Task: estimate the MGGAC result for Nb₂TaVGe₄Sb₄ (space group I4mm).
Answer: calculated band gap 0.00 eV

Q: What does HSE06 hybrid DFT give for Sr₂NiH₄ (space group I4/mmm)?
A: The calculated band gap is 0.58 eV.

Measurements on SnSSe (alloy, P-3m1) find a band gap of 1.59 eV (nanostructure, diffuse reflectance).
Task: estimate the HSE06 hybrid DFT result for SnSSe (space group P6₃mc) ((0001) plane strained biaxially by +2%).
Answer: calculated band gap 1.34 eV

Task: estimate the HSE06+D3 result for C₆F₁₅P (space group R3̄) (at 6 GPa).
Answer: calculated band gap 6.15 eV

Task: estimate the HSE06+D3(BJ) result for YCu₂Bi₂Te₂O₄ (space group I4/mmm).
Answer: calculated band gap 0.00 eV

Task: estimate the vdW-DF3-opt1 result for AuAsF₆ (space group Fm3̄m).
Answer: calculated band gap 0.00 eV

Q: What does HSE06 hybrid DFT give for ordered BaAl₀.₅Ga₀.₅SnH (space group P3m1) (uniaxial ε_[0001] = +2.25%, ε⊥ = 0)?
A: The calculated band gap is 0.98 eV.

Task: estimate the QSGW result for Sr₂ScAgO₆ (space group Fm3̄m).
Answer: calculated band gap 2.55 eV

Task: estimate the HSE06 hybrid DFT result for SrH₂F₄ (space group Fddd) (lattice fixed to that of CaH₂F₄).
Answer: calculated band gap 10.41 eV

Q: What does r²SCAN+SOC give for BaHfP₂ (space group R3̄m)?
A: The calculated band gap is 0.00 eV.

Q: What does DFT (PBEsol) give for Sn7SSe4Te2 (space group R-3m) (on the lattice of Pb7SSe4Te2)?
A: The calculated band gap is 0.00 eV.

Task: estimate the PBEsol+DMFT result for Ta₇Co (space group Pm3̄).
Answer: calculated band gap 0.00 eV

Q: What does HSEsol give for ordered Ti₂MnRh₂AuAl₁.₅Ga₀.₅ (space group Fmm2) (-3% axial strain in the [010] direction)?
A: The calculated band gap is 0.00 eV.

Task: estimate the HSEsol result for LiIrNiGa (space group F4̄3m).
Answer: calculated band gap 0.00 eV

Q: What does DFT (PBEsol) give for beta-MoSi2 (space group P6222) (-1.5% uniaxial strain along [11-20], other dimensions held) (remark: doubtful: the gap is so narrow that the bands may be crossed or inverted)?
A: The calculated band gap is 0.02 eV.

Task: estimate the PBEsol+SOC result for MnCoIn (space group I4mm).
Answer: calculated band gap 0.00 eV

Q: What does HSE06 hybrid DFT give for Ru6PtNi2 (space group P-3m1) (at 1.5 GPa)?
A: The calculated band gap is 0.00 eV.

Task: estimate the TASK result for CdCrSi₄O₁₀ (space group P4/ncc).
Answer: calculated band gap 2.89 eV

Q: What does HSE12s give for MgCo₂B₂ (space group I4/mmm)?
A: The calculated band gap is 0.00 eV.

Experiment gives Ga2Te5 (I4/m) a smallest direct gap of 1.36 eV (film, optical absorption corrected for scattering).
Q: What does RS-DDH give for Ga₂Te₅ (space group I4/m) (applied [001]–[100] shear of +3.38%)?
A: The calculated band gap is 1.43 eV.

Q: What does HISS give for CrPt4Ni3 (space group I4/mmm) (-2.4% uniaxial strain along [001])?
A: The calculated band gap is 0.00 eV.

Q: What does optB88-vdW give for 2H-TaS₂ ((0001)-plane biaxial strain: +1%, cell clamped out of plane)?
A: The calculated band gap is 0.00 eV.

Task: estimate the DFT (PBEsol) result for Mo₅C₃ (space group I4/mcm) (at 4 GPa).
Answer: calculated band gap 0.00 eV

Q: What does HSE06 hybrid DFT give for PtRhNiAl₃ (space group Pmmm)?
A: The calculated band gap is 0.00 eV.

Task: estimate the HSE06 hybrid DFT result for MgCrF₅ (space group C2/c) (spin spiral with a rotation angle of 90°).
Answer: calculated band gap 5.10 eV

Task: estimate the r²SCAN0 result for Sr5PbS6 (space group P-31m).
Answer: calculated band gap 4.11 eV

Task: estimate the r2SCAN meta-GGA result for PbB2F8 (space group P-3m1).
Answer: calculated band gap 6.24 eV

Q: What does HSE06+D3(BJ) give for ordered ScAl₀.₅In₀.₅Se₃ (space group Cm)?
A: The calculated band gap is 1.36 eV.

Task: estimate the r2SCAN meta-GGA result for ordered Sr₂CaSn₀.₅Ge₀.₅Te₄ (space group C2/m).
Answer: calculated band gap 1.92 eV

Task: estimate the HISS result for C₄H₁₂I₄N₂ (space group P1̄) (at 3 GPa).
Answer: calculated band gap 2.98 eV

In the lab, Fe2AlB2 (Cmmm) shows a band gap of 0 eV (metallic, no gap).
Q: What does DFT-LDA give for Fe2AlB2 (space group Cmmm) (spins up-up-down)?
A: The calculated band gap is 0.00 eV.

Task: estimate the evGW0@r²SCAN result for ordered Cs₀.₅Rb₀.₅O₄Br₀.₅Cl₀.₅ (space group R3m).
Answer: calculated band gap 8.69 eV